Simulation summary

* Ba2BiNbO6 (P4/mmm), at 6 GPa: PET-MAD-S 1.6 (machine-learned potential) atomic volume 15.0 Å³ per atom
* PbSnTe2 (R-3m): GGA-PBE atomic volume 34.1 Å³ per atom
* NaLiTaNbO6 (R3), +1.5% biaxial strain in the (0001) plane: PET-OMat-S (machine-learned potential) atomic volume 12.1 Å³ per atom
* MgZnO2 (P-6m2), -0.75% biaxial strain in the (10-10) plane: GGA-PBEsol atomic volume 11.1 Å³ per atom
* NbSiC2 (P3m1): GGA-PBEsol atomic volume 12.1 Å³ per atom
* K2SeO (P63mc): GGA-PBE atomic volume 27.0 Å³ per atom
* BaHfPBi (R3m): PET-MAD-S 1.6 (machine-learned potential) atomic volume 28.7 Å³ per atom
* tetratantalum hafnium pentacarbide (R-3m): PET-OMat-S (machine-learned potential) atomic volume 11.5 Å³ per atom
* monoclinic hafnium(IV) oxide (P21/c): WC atomic volume 11.4 Å³ per atom [experiment: volume = 11.53 Å³/atom (diffraction)]
* TiMo3Al2C2 (P3m1), +2% uniaxial strain along [0001]: GGA-PBEsol atomic volume 13.2 Å³ per atom
* β-tritin tetranitride: PET-MAD-S 1.6 (machine-learned potential) atomic volume 16.8 Å³ per atom
* Li2SiWO6 (P4/m): PET-MAD-S 1.6 (machine-learned potential) atomic volume 9.4 Å³ per atom
* lead silicofluoride (R-3), +1% biaxial strain in the (10-10) plane: DFT-LDA atomic volume 12.7 Å³ per atom
* SbBPAs (R3m): PET-MAD-S 1.6 (machine-learned potential) atomic volume 19.2 Å³ per atom
* titanium(IV) oxide (Pnma), +3% biaxial strain in the (001) plane: PET-OMat-S (machine-learned potential) atomic volume 17.3 Å³ per atom [experiment: unstrained TiO2 (P42/mnm): volume = 10.40 Å³/atom (diffraction)]
* TiTaRe2 (Pmmm), +1% biaxial strain in the (010) plane: PET-OMAD-S (machine-learned potential) atomic volume 15.5 Å³ per atom
* Rb2PtS2 (Immm): PET-OMAD-S (machine-learned potential) atomic volume 25.6 Å³ per atom [experiment: volume = 26.33 Å³/atom (diffraction)]
* WSSe (R3m): r²SCAN+D3(BJ) (remark: doubtful) atomic volume 19.2 Å³ per atom
* Ta2NbN3 (P-62m), +1% uniaxial strain along [0001]: GGA-PBEsol atomic volume 11.3 Å³ per atom
* CSi7 (P3m1): GGA-PBEsol atomic volume 17.6 Å³ per atom
* Mn2Te3 (R-3c): GGA-PBEsol atomic volume 22.0 Å³ per atom
* Pb2HfZrO6 (R3m), +1.2% biaxial strain in the (11-20) plane: SevenNet-l3i5+D3(BJ) (machine-learned potential) atomic volume 14.9 Å³ per atom
* CuSnO2 (P4mm), -1.2% biaxial strain in the (001) plane: PBE+D3(BJ) (remark: doubtful) atomic volume 15.5 Å³ per atom
* Ca4Cu2PbBi (R-3m): GGA-PBE atomic volume 26.8 Å³ per atom
* TaNbCr2Al2C2 (P3m1): SevenNet-l3i5 (machine-learned potential) atomic volume 13.2 Å³ per atom
* HfTaNb2C4 (C2/m): MACE-MPA-0 (machine-learned potential) atomic volume 11.6 Å³ per atom
* TaNiAl2 (I4/mmm), at 4.5 GPa: MACE-MPA-0 (machine-learned potential) atomic volume 14.6 Å³ per atom
* Si5C3Ge2 (R3m), at 5 GPa: GFN1-xTB (tight binding) atomic volume 15.1 Å³ per atom
* CdZnH2F2 (Cmmm): PET-MAD-S 1.6+D3(BJ) (machine-learned potential) atomic volume 11.5 Å³ per atom
* Au2O3I (R-3m): WC atomic volume 17.0 Å³ per atom
* Sr2TiSnO6 (P4/mmm): SevenNet-0 (machine-learned potential) atomic volume 13.1 Å³ per atom
* HfSnSSe3 (P3m1): PBE+D3(BJ) atomic volume 24.1 Å³ per atom